First-principles data

Compound & Space group & Method & Modulus of elasticity in shear [GPa] & Modulus of elasticity [GPa] & experimental value \\
\hline
TaGe₃₂Si₃₁ & #215 & r²SCAN & 49 & 123 & - \\
PmZn₂Al₂ & #139 & r²SCAN & 57 & 141 & - \\
chalcopyrite CdGeAs2 & I-42d & r2SCAN+rVV10 & 31 & 80 & shear modulus = 29.5 GPa, Young's modulus = 76.2 GPa \\
AgCuGa₂O₄ & #187 & r2SCAN+rVV10 & 53 & 145 & - \\
Sc₆SiS₅ & #12 & r²SCAN & 62 & 154 & - \\
NaYMg₃₀O₃₂ & #123 & r²SCAN & 126 & 301 & - \\
Sr₅B₄TeO₁₄ & #128 & r²SCAN & 42 & 109 & - \\
CsBaVSe4 & P21/m & r2SCAN+rVV10 & 10 & 25 & - \\